First-principles data

formula, space group, theory, atomic volume [Å³ per atom], experimental value
ScWO₄, "P2/c, #13", r2SCAN+U, 11.4, -
Bi₂FeGaO₆, "R3, #146", r2SCAN+U, 12.4, -
LiAg2Ge, Fm-3m, r2SCAN, 16.1, volume = 15.82 Å³/atom (diffraction)
HfZr₂N₄, "Cmcm, #63", HSE06, 12.0, -
PbB₄O₇, "Pmn2₁, #31", HSE06, 8.6, "volume = 8.58 Å³/atom (293 K, diffraction)"
Ag3HfTe4, P-43m, r2SCAN, 33.4, -
NiHf₂N₂, "I4/mmm, #139", r2SCAN, 11.7, -
Th2C, Fd-3m, r2SCAN, 25.1, -
La₄Mg₃Co₂, "P2/m, #10", r2SCAN, 27.4, -
Ba(BF₄)₂, "C2/m, #12", r2SCAN, 12.6, "volume = 12.61 Å³/atom (200 K, diffraction)"
CsCl-type SrO, -, r2SCAN, 14.9, SrO (Fm-3m): volume = 14.99 Å³/atom (diffraction)
Li2O, Fm-3m, r2SCAN, 8.0, volume = 8.26 Å³/atom (diffraction)
Hg2Cd3SeS4, I-4m2, r2SCAN+rVV10, 25.9, -
ZrBi, "Cmcm, #63", vdW-DF-cx, 24.6, "volume = 24.80 Å³/atom (293 K, diffraction)"
HfTe₃, "P2₁/m, #11", r2SCAN+rVV10, 29.1, -
Ag₆Au₇, "R3̄m, #166", r2SCAN, 18.6, -